Computed values

Compound	Symmetry	Case	Method	Remark	Highest-frequency Γ mode without LO–TO splitting [cm⁻¹]	experimental value
monoclinic potassium bromide (KBr$_{2}$)	C2/m	-	PBE0-1/3	without LO-TO splitting	200	-
cubic intermetallic HgNi	Pm$\bar{3}$m	-0.75% biaxial strain parallel to (001)	DFT (r2SCAN)	without LO-TO splitting	180	-
rhombohedral TiCrCN	R3m	7.5 GPa	PET-OMat-S (machine-learned potential)	without LO-TO splitting	693	-
1T-PdSe$_{2}$	-	5 GPa	PET-MAD-S 1.6 (machine-learned potential)	without LO-TO splitting	243	PdSe2 (orthorhombic puckered pentagonal layered, Pbca) at ambient pressure: highest zone-centre phonon 271.5 cm⁻¹ (300 K, Raman)
tetragonal intermetallic Cu$_{3}$Ir	I4/mmm	-	hybrid DFT (HSE06)	without LO-TO splitting	231	-
H2InCl5	P1	-	HSE06+D3(BJ)	without LO-TO splitting	2792	-
orthorhombic calcium cadmium copper oxide (CaCdCu$_{4}$O$_{6}$)	Pmm2	-	DFT (r2SCAN)	without LO-TO splitting	612	-
GeSSe	I212121	-	DFT (r2SCAN)	without LO-TO splitting	382	-
tetragonal intermetallic Nb$_{2}$VMn$_{3}$	P4/mmm	-	SOGGA	without LO-TO splitting	344	-
Ba2AlNbO6	Fm-3m	-2.4% uniaxial strain along [111]	DFT (r2SCAN)	without LO-TO splitting	776	-
orthorhombic yttrium nickel boride (YNiB$_{2}$)	Amm2	cell parameters taken from YNiC$_{2}$	hybrid DFT (HSE06)	without LO-TO splitting	1159	-
tetragonal rubidium aluminum hydride (Rb$_{2}$AlH$_{5}$)	P4/mmm	-	hybrid DFT (HSE06)	without LO-TO splitting	1508	-
Sc3In3GaN7	R3m	-0.5% biaxial strain in the (0001) plane	DFT (PBEsol)	without LO-TO splitting	641	-
tetragonal Hg$_{2}$CuBS$_{4}$	I$\bar{4}$	-	DFT (PBEsol)	without LO-TO splitting	615	-
LaPdCuZn	R3m	-2.4% biaxial strain in the (11-20) plane	PET-OMat-S (machine-learned potential)	without LO-TO splitting	206	-
GaAl2N3	Cmc21	-	DFT (r2SCAN)	without LO-TO splitting	735	-
monoclinic LiSbS	C2/m	3 GPa	DFT (r2SCAN)	without LO-TO splitting	426	-
B33 NiTi	Cmcm	-1.5% biaxial strain in the (001) plane	hybrid DFT (HSE06)	without LO-TO splitting	268	-
tetragonal gallium vanadium oxide (GaVO$_{4}$)	I$\bar{4}$	-	DFT (PBEsol)	without LO-TO splitting	984	-
rhombohedral Tl$_{4}$CdSb$_{4}$Te	R3m	-	DFT (r2SCAN)	without LO-TO splitting	155	-
rhombohedral palladium selenide (Pd$_{3}$Se$_{2}$)	R32	2.5 GPa	DFT (PBEsol)	without LO-TO splitting	235	-
SiHF3	Cmc21	at 1.5 GPa	HSE06+D3	without LO-TO splitting	2431	-
trigonal cesium thallium zirconium fluoride (CsTlZrF$_{6}$)	P312	-	DFT (PBEsol)	without LO-TO splitting	555	-
orthorhombic cesium barium bromide (CsBaBr$_{3}$)	Pnma	-	PET-OMat-S (machine-learned potential)	without LO-TO splitting	141	-